At the vdW-DF level, LaNi2N4 [I41/a] shows a DOS near EF (about ±0.4 eV) of 0.995 states/eV per atom.

At the PBEsol level, Y2O2Te [I4/mmm] (+2% biaxial strain in the (110) plane) shows a total (electronic + ionic) dielectric constant of 27.1.

According to r²SCAN, ScNbNi4Al2 [P-6m2] has a DOS near EF (about ±0.2 eV) of 0.718 states/eV per atom, a GH of 65.47 GPa, a Young's modulus (Voigt–Reuss–Hill average) of 172.2 GPa, a second-order elastic constant C11 of 262.8 GPa, a second-order elastic constant C12 of 116.1 GPa and a second-order elastic constant C13 of 99.89 GPa.

According to PBEsol, orthorhombic NbHf3O8 [Cmmm, orthorhombic] (-2% uniaxial strain along [001]) has a strain energy of 2.431 meV atom⁻¹ and a stress along the uniaxial loading direction (positive for tension) of -3.718 GPa.

At the SevenNet-0 (machine-learned potential) level, hexagonal FeGaCu2O4 [P-6m2, hexagonal] shows a V/N of 11.5 Å³/atom.

In experiments on unstrained AuCeGe (P63mc), the ordered moment is 1.1 μB (for Ce, neutron powder diffraction). At the r²SCAN level, hexagonal AuCeGe [P63mc, hexagonal] (-0.8% biaxial strain in the (11-20) plane) shows a DOS spin polarization near EF of 96.33 % and a maximum site-projected spin moment of 0.757 μB.

At the r²SCAN level, orthorhombic In3AlMo2Sc [Fmm2, orthorhombic] shows a DOS near EF (about ±0.4 eV) of 0.523 states/eV per atom.

At the HSE06 level, monoclinic Pb5S6 [C2/m, monoclinic] shows a theoretical energy band gap of 0.00 eV.

According to PBEsol, rhombohedral Cu3K2RbSb2 [R-3m, rhombohedral] (remark: doubtful) has a me* of 0.32 m_0.

At the SOGGA level, orthorhombic NiCo3Ir [Imm2, orthorhombic] (+2% biaxial strain in the (010) plane) shows a DOS near EF (about ±0.4 eV) of 1.327 states/eV per atom and a maximum site-projected spin moment of 1.654 μB.

According to LDA, TlFeSe2 [C2/m] (-2% uniaxial strain along [010]) (remark: not the ground state; doubtful) has a DOS near EF (about ±0.2 eV) of 0.675 states/eV per atom.

According to PBEsol, orthorhombic MoW2Ta3 [Cmmm, orthorhombic] (+0.5% biaxial strain in the (100) plane) has a DOS near EF (about ±0.4 eV) of 0.744 states/eV per atom and an average in-plane stress (σxx + σyy)/2 (tensile > 0) of 1.522 GPa.

According to vdW-DF2, monoclinic CdBr3 [C2, monoclinic] (remark: doubtful: it relaxed to a cell whose proportions differ from the given one's by over 8%) has a formation energy per atom of -0.92 eV atom⁻¹.

At the rVV10 level, triclinic C17H22B10 [P-1, triclinic] shows a lowest zone-center optical phonon frequency (negative if imaginary) of 40.92 cm^-1.

According to MACE-MPA-0+D3(BJ) (machine-learned potential), Mg3Cd2ZnO6 [P3m1] has a V/N of 13.3 Å³/atom.

According to r²SCAN, IrIn4 [Im-3m] has a DOS near EF (about ±0.2 eV) of 0.784 states/eV per atom.